Simulation summary

* BaAgCuS2 (Cmme, orthorhombic): GGA-PBEsol (remark: doubtful) static relative permittivity 21
* Ba2SnTiO6 (Fm-3m, cubic): GGA-PBEsol static relative permittivity 31
* CsRbMgFeH6 (P3m1, trigonal): SG4 static relative permittivity 9
* NaLiWO4 (R3, rhombohedral): r²SCAN static relative permittivity 5
* RbSc2F7 (Cmmm, orthorhombic): GGA-PBEsol static relative permittivity 9
* LaY2AlO6 (R3, rhombohedral): GGA-PBEsol static relative permittivity 23
* LiCu2TaSe4 (P-42m, tetragonal): GGA-PBEsol static relative permittivity 6
* Rb2SnBr2Cl4 (I4/mmm, tetragonal): GGA-PBEsol static relative permittivity 9
* YNbN2O (Pmc21, orthorhombic): GGA-PBEsol static relative permittivity 29
* BeNa2SiSe4 (I-4): GGA-PBEsol static relative permittivity 11
* SrY2O4 (Cmcm): GGA-PBEsol static relative permittivity 19 [measured: SrY2O4 (Pnma): static permittivity = 15.4 (polycrystal, microwave measurement at 11 GHz)]
* Rb3RhF6 (P-3m1, trigonal): GGA-PBEsol static relative permittivity 5
* Zn6Se5Te (P31m, trigonal): GGA-PBEsol (remark: doubtful) static relative permittivity 10
* Cs2MgBr4 (I4/mmm, tetragonal): GGA-PBEsol static relative permittivity 8
* YAgSe2 (P-421m, tetragonal): GGA-PBEsol (remark: doubtful) static relative permittivity 18
* nadorite (PbSbO2Cl): GGA-PBEsol static relative permittivity 26
* Cs4Cu3AgO4 (Fmm2): GGA-PBEsol (remark: doubtful) static relative permittivity 9
* AlNbO4 (C2/c, monoclinic): GGA-PBEsol static relative permittivity 28 [measured: AlNbO4 (C2/m): static permittivity = 12 (ceramic, microwave frequency)]
* Y4SeS7 (P1, triclinic): GGA-PBEsol static relative permittivity 12
* Mg3HgO2S2 (C2, monoclinic): GGA-PBEsol (remark: doubtful) static relative permittivity 10
* BaSr8As6 (R-3, rhombohedral): GGA-PBEsol (remark: doubtful) static relative permittivity 18
* Sc3InSi4O14 (R-3m, rhombohedral): GGA-PBEsol static relative permittivity 32
* CdHgZn2S3Se (Cm, monoclinic): GGA-PBEsol (remark: doubtful) static relative permittivity 12
* Zn6Se4TeS (C222): GGA-PBEsol (remark: doubtful) static relative permittivity 10